r2SCAN run on ordered Cs0.2Rb0.4K0.4Br (C2/m, no. 12) finished: volume = 46 Å³ per atom
r2SCAN run on GaZn2LuO5 (P63/mmc, no. 194) finished: volume = 12 Å³ per atom
r2SCAN run on Ni8Li (I4/mmm, no. 139) finished: volume = 11 Å³ per atom
r2SCAN run on SnZrO4 (P2/c, no. 13) finished: volume = 12 Å³ per atom
r2SCAN run on VCu2NaSe4 (P-42m, no. 111) finished: volume = 28 Å³ per atom
r2SCAN run on TaTlSe3 (Pnma, no. 62) finished: volume = 27 Å³ per atom
r²SCAN+rVV10 run on ClF3 (P-1, no. 2) finished: volume = 14 Å³ per atom [experiment: ClF3 (P21/c): volume 16.09 Å³/atom (diffraction)]
r²SCAN+U run on VCa4O5 (R-3m, no. 166) finished: volume = 13 Å³ per atom
r²SCAN0 run on ZrRb2F6 (Fm-3m, no. 225) finished: volume = 19 Å³ per atom [experiment: ZrRb2F6 (P-3m1): volume 17.60 Å³/atom (diffraction)]
r²SCAN+U run on MnLiF3 (P6322, no. 182) finished: volume = 11 Å³ per atom
r²SCAN+rVV10 run on Hf4B2Te3 (R3m, no. 160) finished: volume = 21 Å³ per atom
HSEsol run on AgNaCl3 (Cc, no. 9) finished: volume = 24 Å³ per atom
r2SCAN run on LiCsGeF6 (Imma, no. 74) finished: volume = 15 Å³ per atom
HSE06 run on Ag2BaSiTe4 (I-42m, no. 121) finished: volume = 32 Å³ per atom
r2SCAN run on Zn3Co14La2 (R3m, no. 160) finished: volume = 14 Å³ per atom
r²SCAN+D4 run on SiHIF2 (P-1, no. 2) finished: volume = 21 Å³ per atom
PBE run on Co3V2NbSb3 (Imm2, no. 44) finished: volume = 17 Å³ per atom
r2SCAN run on Pt2ZrY2 (P4/mbm, no. 127) finished: volume = 23 Å³ per atom
r2SCAN run on Ir3Os2V7Ta4 (P1, no. 1) finished: volume = 15 Å³ per atom
r2SCAN run on Ba2SrV2O8 (P21/m) finished: volume = 15 Å³ per atom
PBE run on MgLi8Ge (C2/c, no. 15), spin-paired calculation finished: volume = 18 Å³ per atom
r2SCAN run on YLa4S4Cl (C2/m, no. 12) finished: volume = 25 Å³ per atom
r²SCAN+U run on MnCa4O5 (I4/m, no. 87) finished: volume = 13 Å³ per atom
r2SCAN run on MoMnCl6 (C2, no. 5) finished: volume = 26 Å³ per atom